First-principles data

## Sc6TaSbO2 (space group Fm-3m, no. 225)
SevenNet-0 (machine-learned potential) results
remark: without LO-TO splitting
highest-frequency Γ mode without LO–TO splitting: 308 cm-1

## Al3BP3As (space group Pmm2, no. 25), biaxial ε∥ = +1.5%, (001) plane
r2SCAN meta-GGA results
remark: without LO-TO splitting
highest-frequency Γ mode without LO–TO splitting: 623 cm-1

## Ti4P5 (space group I4/m)
PET-OMat-S (machine-learned potential) results
remark: without LO-TO splitting
highest-frequency Γ mode without LO–TO splitting: 377 cm-1

## Pb2Hg4STe5 (space group P3m1, no. 156)
GGA-PBEsol results
remark: without LO-TO splitting
highest-frequency Γ mode without LO–TO splitting: 171 cm-1

## A15 Cr3Pt
PET-MAD-S 1.6 (machine-learned potential) results
remark: without LO-TO splitting
highest-frequency Γ mode without LO–TO splitting: 232 cm-1

## YSn (space group Cmcm)
HSE06 hybrid DFT results
remark: without LO-TO splitting
highest-frequency Γ mode without LO–TO splitting: 180 cm-1

## Sc6CuAuIn4 (space group I4/mmm)
MACE-MPA-0 (machine-learned potential) results
remark: without LO-TO splitting
highest-frequency Γ mode without LO–TO splitting: 196 cm-1

## Pb3GeS3Se (space group R3m, no. 160)
GGA-PBEsol results
remark: without LO-TO splitting
highest-frequency Γ mode without LO–TO splitting: 234 cm-1

## LiNi2P2 (space group I4/mmm), +3% biaxial strain in the (001) plane
HSE06 hybrid DFT results
remark: without LO-TO splitting
highest-frequency Γ mode without LO–TO splitting: 493 cm-1

## ZrS3 (space group P21/m, no. 11), +3% uniaxial strain parallel to [010]
rVV10 results
remark: without LO-TO splitting
highest-frequency Γ mode without LO–TO splitting: 500 cm-1
experiment: unstrained ZrS3 (P21/m): highest zone-centre phonon 527 cm⁻¹ (298 K, Ag mode, Raman)

## fct FePt
MEAM (force field) results
remark: without LO-TO splitting
highest-frequency Γ mode without LO–TO splitting: 224 cm-1

## YTiPO (space group P4/nmm, no. 129)
SevenNet-l3i5 (machine-learned potential) results
remark: without LO-TO splitting
highest-frequency Γ mode without LO–TO splitting: 494 cm-1

## V5Pt (space group C2/m, no. 12)
GGA-PBEsol results
remark: without LO-TO splitting
highest-frequency Γ mode without LO–TO splitting: 343 cm-1

## TaNb3As2P2 (space group Cm, no. 8), biaxial ε∥ = -3.6%, (001) plane
r2SCAN meta-GGA results
remark: without LO-TO splitting
highest-frequency Γ mode without LO–TO splitting: 413 cm-1

## As4S3O (space group P1, no. 1)
PET-OMAD-S+D3(BJ) (machine-learned potential) results
remark: without LO-TO splitting
highest-frequency Γ mode without LO–TO splitting: 513 cm-1

## La2Ni2AlSi (space group P4mm)
r2SCAN meta-GGA results
remark: without LO-TO splitting
highest-frequency Γ mode without LO–TO splitting: 317 cm-1

## NbNiCo4 (space group F-43m, no. 216)
PET-OMat-S (machine-learned potential) results
remark: without LO-TO splitting
highest-frequency Γ mode without LO–TO splitting: 378 cm-1

## Sn3SiO8 (space group Immm, no. 71)
r2SCAN meta-GGA results
remark: without LO-TO splitting
highest-frequency Γ mode without LO–TO splitting: 829 cm-1

## In2AlAs3 (space group P-3m1)
PET-MAD-S 1.6 (machine-learned potential) results
remark: without LO-TO splitting
highest-frequency Γ mode without LO–TO splitting: 228 cm-1

## InAl3P2As2 (space group R3m, no. 160), biaxial ε∥ = +1%, (0001) plane
GGA-PBEsol results
remark: without LO-TO splitting
highest-frequency Γ mode without LO–TO splitting: 440 cm-1

## Ag3SiF7 (space group Cm, no. 8), biaxial ε∥ = +3%, (100) plane
GGA-PBEsol results
remark: without LO-TO splitting
highest-frequency Γ mode without LO–TO splitting: 685 cm-1

## Ga2SeS (space group P3m1, no. 156), +1% uniaxial strain parallel to [1-100]
r²SCAN+D3(BJ) results
remark: without LO-TO splitting
highest-frequency Γ mode without LO–TO splitting: 341 cm-1
experiment: unstrained GaSe0.5S0.5 (alloy, layered hexagonal, P63/mmc): highest zone-centre phonon 340 cm⁻¹ (Raman spectroscopy)

## HgZn5S4Te2 (space group Cm, no. 8)
PET-MAD-S 1.6 (machine-learned potential) results
remark: without LO-TO splitting
highest-frequency Γ mode without LO–TO splitting: 314 cm-1

## InAuSb2 (space group Pmm2, no. 25)
PET-OMAD-S (machine-learned potential) results
remark: doubtful: the cells may differ in a second way, such as a distortion that only some of them made, so their differences needn't come from the stated change; without LO-TO splitting
highest-frequency Γ mode without LO–TO splitting: 145 cm-1

## Mg2SnGeN4 (space group I-4)
GGA-PBEsol results
remark: without LO-TO splitting
highest-frequency Γ mode without LO–TO splitting: 692 cm-1

## Li2InGaSe4 (space group I-4, no. 82), +1% uniaxial strain parallel to [001]
GGA-PBEsol results
remark: without LO-TO splitting
highest-frequency Γ mode without LO–TO splitting: 359 cm-1

## Al3PAsSb (space group P3m1, no. 156), biaxial ε∥ = +1.6%, (11-20) plane
GGA-PBEsol results
remark: without LO-TO splitting
highest-frequency Γ mode without LO–TO splitting: 410 cm-1

## In2PbGeTe2 (space group Cm, no. 8), biaxial ε∥ = +3%, (001) plane
rVV10 results
remark: without LO-TO splitting
highest-frequency Γ mode without LO–TO splitting: 197 cm-1

## MgNiSi (space group P4/nmm)
GGA-PBEsol results
remark: without LO-TO splitting
highest-frequency Γ mode without LO–TO splitting: 355 cm-1

## RbNaI2O6 (space group Pm, no. 6)
GGA-PBEsol results
remark: without LO-TO splitting
highest-frequency Γ mode without LO–TO splitting: 768 cm-1

## HfZr2Cu (space group P4/mmm, no. 123)
DFT-LDA results
remark: without LO-TO splitting
highest-frequency Γ mode without LO–TO splitting: 185 cm-1

## Ir3CuAl4 (space group P4/mmm, no. 123)
PET-OMAD-S (machine-learned potential) results
remark: without LO-TO splitting
highest-frequency Γ mode without LO–TO splitting: 404 cm-1